HSE06+D3 run on CaAlSiN3 (space group Cc) finished: formation energy = -1.5 eV per atom
RPBE run on Cd₄As₂I₃ (space group Pa3̄, cubic) finished: formation energy = -0.4 eV per atom
vdW-DF-cx run on tetragonal Heusler Rh₂FeSn finished: formation energy = -0.3 eV per atom
revPBE run on NaInO2 (space group R-3m) finished: formation energy = -1.5 eV per atom
MS2 run on scheelite-type CaMoO4 (space group I41/a) finished: formation energy = -2.6 eV per atom [observed: formation enthalpy -369.5 kcal/mol, or -2.671 eV/atom (298 K)]
PBE0 run on Cr₂N (dichromium nitride) (space group P3̄1m, trigonal) finished: formation energy = -0.3 eV per atom [observed: formation enthalpy -105.4 kJ/mol (298 K)]
OFR2 run on CrAs (chromium arsenide) (space group Pnma, orthorhombic) finished: formation energy = -0.3 eV per atom
revTPSS run on Bi₂ZnB₂O₇ (bismuth zinc oxyborate) (space group Pba2, orthorhombic) finished: formation energy = -1.8 eV per atom
HSE06+D3 run on SrCu₂O₂ (space group I4₁/amd, tetragonal) finished: formation energy = -1.4 eV per atom
B3LYP run on anosovite-type tantalum(V) nitride finished: formation energy = -1.2 eV per atom [observed: formation enthalpy -849.8 kJ/mol (powder, high-temperature oxide melt drop solution calorimetry)]
rev-vdW-DF2 run on Na₂In₂GeSe₆ (space group Cc, monoclinic) finished: formation energy = -0.7 eV per atom
rev-vdW-DF2 run on 1T-nickel ditelluride finished: formation energy = -0.2 eV per atom [observed: formation enthalpy -21 kcal/mol (298 K)]
DFT (LDA) run on zircon-type thulium phosphate finished: formation energy = -3.4 eV per atom [observed: formation enthalpy -1965 kJ/mol, or -3.394 eV/atom (powder, 298.15 K, oxide-melt solution calorimetry)]
RPBE run on CsTmCdTe₃ (space group Cmcm, orthorhombic) finished: formation energy = -1.1 eV per atom
AM05 run on Nowotny–Juza lithium zinc nitride finished: formation energy = -0.3 eV per atom [observed: formation enthalpy -137 kJ/mol (powder, high-temperature oxide melt drop solution calorimetry)]
DFT (LDA) run on Sc₂Co (space group I4/mcm, tetragonal) finished: formation energy = -0.3 eV per atom [observed: formation enthalpy -80.2 kJ/mol (give or take 0.02, by direct synthesis calorimetry)]